AgC2N3 [Pnma], -3% uniaxial strain along [001], other dimensions held / GAM / calculated bandgap energy 3.80 eV
trigonal Ba3P2 [#164] / PET-OMAD-S (machine-learned potential) / average volume per atom 34.3 A^3/atom
cubic Sr8RuRh3 [#221] / DFT (r2SCAN) / average volume per atom 32.1 A^3/atom
trigonal Ba2SrTiSn2O9 [#164] / LDA+U (remark: doubtful: the cell and its end members may not have kept one structure) / mixing energy relative to Ba3TiSn2O9 and Sr3TiSn2O9 in the P-3m1 structure 3.073 meV/atom
hexagonal YSH [#187], biaxial ε∥ = -0.8%, (11-20) plane / DFT (PBEsol) / calculated bandgap energy 1.38 eV
tetragonal Ca2La4Ge2ON [#139] / DFT (PBEsol) (remark: without LO-TO splitting) / highest Γ-point phonon frequency 400 cm-1
tetragonal Rb2TaSBr5 [#107] / DFT (r2SCAN) / mass per unit volume 4.413 g/cm^3 / mean nearest-neighbour (NN) spacing 2.758 Å / lattice parameter a 7.379 Å / unit-cell edge length c 10.83 Å / mean Rb-site bond distance (CN = 12) 3.739 Å
rhombohedral Sc3GaAlN5 [#160], [0001] axis strained uniaxially by -1.5% / DFT (r2SCAN) / minimum optical phonon frequency ω_min at the Γ point (imaginary modes negative) 66.53 cm-1 / mean high-frequency relative permittivity 5.832 / n_avg (long-wavelength limit, mean over directions) 2.415 / birefringence Δn (ne − no) -0.057
cubic LaN [#217], in the LaO lattice / DFT (r2SCAN) / mean nearest-neighbour (NN) spacing 2.366 Å / mean N-site bond distance (CN = 4) 2.372 Å
tetragonal SnNBr [#129] / DFT (r2SCAN) (remark: doubtful) / D(E) averaged from about 0.2 eV below to about 0.2 eV above EF 0.309 states/eV per atom
trigonal InGa3P4 [#156] / DFT (PBEsol) / calculated bandgap energy 0.83 eV
Be4Se3S [Amm2] / DFT (r2SCAN) / E_form -0.94 eV per atom
monoclinic Hf2SnSTe5 [#8] / rVV10 / E_form -0.63 eV per atom
chalcopyrite CuGaSe2 [I-42d], -0.5% biaxial strain in the (100) plane / HISS (remark: without LO-TO splitting) / highest Γ-point phonon frequency 259 cm-1 [experiment: unstrained CuGaSe2 (I-42d): highest zone-centre phonon 257 cm⁻¹ (polarised infrared reflectivity)]
orthorhombic TaPd2Al [#65] / PET-OMAD-S (machine-learned potential) / Γ-point frequency of the computational cell's topmost phonon branch 328.9 cm-1
Zr4Se7S [Cm] / rVV10 / E_form -1.35 eV per atom